RaSb₂F₁₂ (space group #5) | r²SCAN+SOC | r2SCAN gap with SOC: 5.98 eV
AsP3 (space group Pm) | r²SCAN+SOC | r2SCAN gap with SOC: 0.07 eV
TlYSe₂O₈ (space group #12) | r²SCAN+SOC | r2SCAN gap with SOC: 4.52 eV
Ca6AuN3Br2 (space group P-3m1) | r²SCAN+SOC | r2SCAN gap with SOC: 1.07 eV
Tl₂SrSe₂O₈ (space group #166) | r²SCAN+SOC | r2SCAN gap with SOC: 4.17 eV
calcium dialuminate (space group #15) | r²SCAN+SOC | r2SCAN gap with SOC: 5.10 eV
SrC₄O₄·3H₂O (space group #2) | r²SCAN+SOC | r2SCAN gap with SOC: 2.91 eV
BiTaP₄O₁₄ (space group #14) | r²SCAN+SOC | r2SCAN gap with SOC: 3.51 eV
C₂H₄LiO₅P (space group #14) | r²SCAN+SOC | r2SCAN gap with SOC: 5.70 eV
HgAgAsS₃ (space group #9) | r²SCAN+SOC | r2SCAN gap with SOC: 1.50 eV [measured: optical gap = 1.9 eV (at an unstated temperature)]
C5H6N2O5 (space group P-1) | r²SCAN+SOC | r2SCAN gap with SOC: 2.73 eV
C₁₀H₉N₃O₂S (space group #2) | r²SCAN+SOC | r2SCAN gap with SOC: 3.05 eV
Na(H2S)(SeH) (space group C2/m) | r²SCAN+SOC | r2SCAN gap with SOC: 3.51 eV
CsCl₂F (space group #123) | r²SCAN+SOC | r2SCAN gap with SOC: 2.88 eV
C₈H₁₂I₂ (space group #15) | r²SCAN+SOC | r2SCAN gap with SOC: 3.23 eV
defect chalcopyrite In₂HgTe₄ | r²SCAN+SOC | r2SCAN gap with SOC: 0.73 eV [measured: band gap = 0.86 eV]
Na5AtBr4 (space group C2/m) | r²SCAN+SOC | r2SCAN gap with SOC: 3.07 eV
Ba2TeI2 (space group P-3m1) | r²SCAN+SOC | r2SCAN gap with SOC: 2.65 eV
Na2SnGeCl6 (space group R3) | r²SCAN+SOC | r2SCAN gap with SOC: 3.74 eV
CoSr₂H₅ (space group #107) | r²SCAN+SOC | r2SCAN gap with SOC: 0.42 eV
C₁₀H₉NO₂Se (space group #2) | r²SCAN+SOC | r2SCAN gap with SOC: 2.56 eV
InTe (space group C2/m) | r²SCAN+SOC | r2SCAN gap with SOC: 1.03 eV [measured: InTe (I4/mcm): band gap = 0.22 eV (polycrystal, optical absorption)]
C₆H₇K₂NO₉S (space group #2) | r²SCAN+SOC | r2SCAN gap with SOC: 2.08 eV
C₁₇H₁₉ClO (space group #2) | r²SCAN+SOC | r2SCAN gap with SOC: 4.38 eV
CuMg14AlO16 (space group P4/mmm) | r²SCAN+SOC | r2SCAN gap with SOC: 0.97 eV
Th₂H₂TeSe₂ (space group #166) | r²SCAN+SOC | r2SCAN gap with SOC: 2.47 eV
lead selenide (space group #186) | r²SCAN+SOC | r2SCAN gap with SOC: 0.05 eV [measured: PbSe (Fm-3m): band gap = 0.27 eV (powder, diffuse reflectance)]
In₂CuAgSe₄ (space group #82) | r²SCAN+SOC | r2SCAN gap with SOC: 0.11 eV [measured: In2CuAgSe4 (alloy, I-42d): band gap = 1.14 eV (film, optical absorption)]
C₁₉H₁₃ClO₂ (space group #4) | r²SCAN+SOC | r2SCAN gap with SOC: 2.75 eV
HfCdLi₂F₈ (space group #82) | r²SCAN+SOC | r2SCAN gap with SOC: 6.70 eV
Rb₂GeF₄ (space group #63) | r²SCAN+SOC | r2SCAN gap with SOC: 3.10 eV
lead sulfide (space group #194) | r²SCAN+SOC | r2SCAN gap with SOC: 0.00 eV [measured: PbS (Fm-3m): band gap = 0.4 eV (298 K)]